First-principles data

β-Sn (I41/amd, No. 141) by r²SCAN (remark: without LO-TO splitting) → highest Γ-point phonon frequency 127 cm^-1 [experiment: highest zone-centre phonon 125.1 cm⁻¹ (beta-Sn, body-centred tetragonal, 300 K, Raman scattering)]
Au2PdIn (P3m1, No. 156) by PET-OMAD-S (machine-learned potential) (remark: without LO-TO splitting) → highest Γ-point phonon frequency 206 cm^-1
zinc-blende AlAs (F-43m), -3% uniaxial strain along [111] by GGA-PBEsol (remark: without LO-TO splitting) → highest Γ-point phonon frequency 364 cm^-1 [experiment: unstrained AlAs (zinc blende, F-43m): highest zone-centre phonon 363 cm⁻¹ (Raman)]
C15 CaAl2 by GGA-PBEsol (remark: without LO-TO splitting) → highest Γ-point phonon frequency 360 cm^-1
rutile MgF2 (P42/mnm, No. 136) by GGA-PBEsol (remark: without LO-TO splitting) → highest Γ-point phonon frequency 505 cm^-1 [experiment: highest zone-centre phonon 511.2 cm⁻¹ (rutile, single crystal, 300 K, Raman spectroscopy)]
SbCuS2 (P3m1, No. 156) by PET-MAD-S 1.6 (machine-learned potential) (remark: without LO-TO splitting) → highest Γ-point phonon frequency 326 cm^-1 [experiment: SbCuS2 (chalcostibite, Pnma): highest zone-centre phonon 335 cm⁻¹ (film, Raman)]
HfMoCO (P3m1, No. 156) by PET-OMAD-S (machine-learned potential) (remark: without LO-TO splitting) → highest Γ-point phonon frequency 708 cm^-1
TaHfC2 (P-3m1, No. 164) by GGA-PBE (remark: without LO-TO splitting) → highest Γ-point phonon frequency 631 cm^-1